Calculated properties

crystal  space group  system  functional  remark  result  experimental value
monoclinic GaFe₅  No. 12  under uniaxial strain of +0.8% in the [010] direction  HSE06  -  calculated energy band gap 0.00 eV  -
YAl  Cmcm  -  PBEsol  -  mean atomic volume 23.8 Å³ per atom  -
Cu2MgGeS2Te2  Fmm2  -  evGW0@r²SCAN  -  calculated lowest direct bandgap 0.935 eV  -
tetragonal Hg₄PbSe₄Te  No. 119  in the CdHg₄Se₄Te lattice  evGW0@r²SCAN  -  calculated energy band gap 0.41 eV  -
Pb4S3Se  P4/mmm  -  HSE06  -  calculated energy band gap 0.78 eV  -
cubic WPbO₃  No. 221  -  HSE12  -  DOS within ~0.2 eV of EF 0.318 states/eV per atom  -
cubic GaCoLaCa  No. 216  -  PBEsol  not the ground state  DOS within ~0.2 eV of EF 0.897 states/eV per atom; Fermi velocity averaged over the Fermi surface 3.458 10⁵ m/s; spin polarization near EF -9.75 %; Voigt–Reuss–Hill shear modulus 18.98 GPa; aggregate Young's modulus Y (VRH) 50.48 GPa; C11 69.29 GPa  -
orthorhombic AuCs₂As  No. 63  biaxially strained by -1.5% in the (001) plane  r2SCAN  -  unit-cell parameter a 10.97 Å; lattice constant b 7.701 Å; lattice parameter c 6.910 Å; theoretical density 6.119 g/cm^3; nearest-neighbor distance averaged over all atoms 3.080 Å; shortest Au–neighbor distance in the first coordination shell 2.499 Å  -
ZnTi₂N MAX phase  -  biaxially strained by -1% in the (0001) plane  PBEsol  -  mean atomic volume 12.6 Å³ per atom  -
tetragonal Ti₂TaZrGe₂  No. 99  -  RPA@r²SCAN  -  formation enthalpy -0.61 eV atom⁻¹  -
orthorhombic SiO₂  No. 33  -  r2SCAN  without LO-TO splitting  highest optical phonon frequency at Γ 1202 cm-1  SiO2 (rutile (stishovite), P42/mnm): highest zone-centre phonon 967 cm⁻¹ (Raman scattering)
orthorhombic AlGa₂N₂P  No. 44  biaxially strained by +1% in the (100) plane  PBEsol  -  E_strain 2.564 meV per atom; mean in-plane stress σ∥ (positive = tensile) 3.055 GPa  -